First-principles data

GePd6Si2 [No. 143], neutral Si-site vacancy (site 1 of 2), 27-site supercell | SCAN | density of states within about 0.4 eV of the Fermi energy: 0.338 states/eV per atom
WAlAs (tungsten aluminum arsenide) [No. 107] | optB88-vdW (remark: doubtful: it includes the strain energy of another functional's geometry) | heat of formation: -0.05 eV per atom
Pd-Cu-Sn compound Pd3CuSn4 [No. 164], (10-10)-oriented surface, film thickness 10.7 Å | PBE | work function Φ: 4.22 eV
Sr-Pd-Cd-Ga compound SrPdCdGa2 [No. 129] | PET-OMat-S (machine-learned potential) | polycrystalline shear modulus in the Voigt-Reuss-Hill approximation: 17.94 GPa | polycrystalline Young's modulus (Hill): 48.66 GPa | elastic stiffness c11: 85.48 GPa | elastic stiffness c12: 28.25 GPa | elastic stiffness c13: 51.36 GPa | elastic stiffness c33: 79.60 GPa
CdMnTe2 [P-3m1] | MACE-MPA-0 (machine-learned potential) (remark: without LO-TO splitting) | top zone-centre optical mode: 136 1/cm
orthorhombic SeSn [No. 62], 2D slab, 4 layers thick | WC | calculated electronic band gap: 0.61 eV; vs measured: SeSn (alpha phase, Pnma): band gap 1.4 eV (few layers, film, 6 layers, 4.2 K, scanning tunneling spectroscopy)
CsRbGeF6 [F-43m] | PBE | heat of formation: -2.76 eV per atom
Ti2NbAlC2 (titanium niobium aluminum carbide) [No. 156], neutral Nb-site vacancy (3-fold site), 48-site supercell | PBE | mean outward NN displacement Δr around the defect: 0.017 Å | max. displacement of host atoms: 0.056 Å
TiP-type ZrAs [P63/mmc], neutral B interstitial, 32-atom cell | LDA | density of states within about 0.4 eV of the Fermi energy: 0.433 states/eV per atom
ordered Zr0.25Hf0.5Ti0.25O2 [No. 2] | SCAN (remark: doubtful: it includes the strain energy of another functional's geometry) | heat of formation: -3.71 eV per atom
(110)-oriented zinc-blende SZn surface [No. 216], film thickness 15.1 Å | PBE | IP: 6.04 eV; vs measured: ionisation energy 7.5 eV ((110) face, photoemission)
ZrSi2N4 [Fd-3m] | SCAN | cell volume per atom: 10.0 Å³ per atom